{"formula": "P-AuBr", "xc": "optB88-vdW", "computed smallest direct gap [eV]": 1.393}
{"formula": "trigonal AlGaYN3", "sg": "P3m1, #156", "case": "constrained to the YScAlN3 lattice", "xc": "DFT (LDA)", "computed smallest direct gap [eV]": 1.542}
{"formula": "orthorhombic FeS2", "sg": "Pnnm, #58", "case": "constrained to the FeSe2 lattice", "xc": "DFT-PBEsol", "computed smallest direct gap [eV]": 0.663}
{"formula": "cubic SnSiO4", "sg": "F-43m, #216", "xc": "DFT-PBE", "computed smallest direct gap [eV]": 2.810}
{"formula": "rhombohedral InY3N4", "sg": "R-3m, #166", "xc": "WC", "computed smallest direct gap [eV]": 1.406}
{"formula": "Bi4Se3Te3", "case": "two-dimensional (2D) nanosheet, constrained to the Bi4S3Te3 lattice", "xc": "hybrid DFT (HSE06)", "computed smallest direct gap [eV]": 1.844}
{"formula": "Ga4TeSeS2", "sg": "P3m1", "xc": "PBEsol0", "computed smallest direct gap [eV]": 1.651}
{"formula": "rhombohedral GeZrO4", "sg": "R-3m, #166", "case": "constrained to the HfZrO4 lattice", "xc": "DFT-PBEsol", "computed smallest direct gap [eV]": 1.612}
{"formula": "orthorhombic Ge5Si3", "sg": "Pmm2, #25", "case": "ε_[100] = -1.5%, uniaxial", "xc": "HSE06@PBE", "computed smallest direct gap [eV]": 1.055}
{"formula": "trigonal Zn5CdS6", "sg": "P3m1, #156", "xc": "GLLB-SC", "computed smallest direct gap [eV]": 2.838}
{"formula": "NaMgF3", "sg": "Pm-3m", "xc": "HSE06@PBE", "computed smallest direct gap [eV]": 8.735}
{"formula": "trigonal W2Se3Te", "sg": "P3m1, #156", "case": "8 GPa", "xc": "PBE0@PBE", "computed smallest direct gap [eV]": 2.450}
{"formula": "berlinite AlPO4", "sg": "P3121, #152", "case": "[1-100]–[11-20] shear strain: +3.6%", "xc": "DFT (LDA)", "computed smallest direct gap [eV]": 5.456}
{"formula": "monoclinic GeSi5N8", "sg": "Pm, #6", "case": "(100) plane strained biaxially by -0.75%", "xc": "HSE06@PBE", "computed smallest direct gap [eV]": 6.004}
{"formula": "rhombohedral SnHfMn2O6", "sg": "R3, #146", "xc": "hybrid DFT (HSE06)", "computed smallest direct gap [eV]": 3.357, "largest spin moment on one atom [μB]": 4.559}
{"formula": "tetragonal CuLaOTe", "sg": "P4/nmm, #129", "xc": "hybrid DFT (HSE06)", "computed smallest direct gap [eV]": 2.350, "lab value": "band gap 2.31 eV (298 K, bulk sample)"}
{"formula": "tetragonal Pb5Zn3O8", "sg": "P4mm, #99", "xc": "r²SCAN+rVV10", "computed smallest direct gap [eV]": 1.199}
{"formula": "2H-WSe2", "xc": "PBE0@PBE", "computed smallest direct gap [eV]": 2.848, "lab value": "smallest direct gap 1.69 eV (0 K, reflectance of the A exciton)"}
{"formula": "α-Si3N4", "sg": "P31c, #159", "xc": "revPBE+D3(BJ)", "computed smallest direct gap [eV]": 4.765, "lab value": "optical gap 5.6 eV (powder, diffuse reflectance edge)"}
{"formula": "GeBiSbS4", "case": "two-dimensional (2D) nanosheet", "xc": "DFT-PBE", "remark": "doubtful: the gap is so narrow that the bands may be crossed or inverted", "computed smallest direct gap [eV]": 0.472}
{"formula": "rhombohedral ZnMg3O4", "sg": "R-3m, #166", "case": "ε_[11-20] = -1%, uniaxial", "xc": "r²SCANh", "computed smallest direct gap [eV]": 4.782}
{"formula": "orthorhombic AlLaO3", "sg": "Imma, #74", "xc": "DFT-PBEsol", "computed smallest direct gap [eV]": 3.775, "lab value": "AlLaO3 (rhombohedral perovskite, R-3c): band gap 5.5 eV (single crystal, 300 K, VUV optical absorption)"}
{"formula": "ZrHfSe6", "case": "two-dimensional (2D) nanosheet, biaxial strain ε∥ = +1%", "xc": "DFT-PBE", "computed smallest direct gap [eV]": 0.601}
{"formula": "Pb3ZrSn2O9", "sg": "Cmmm", "xc": "hybrid DFT (HSE06)", "computed smallest direct gap [eV]": 3.786}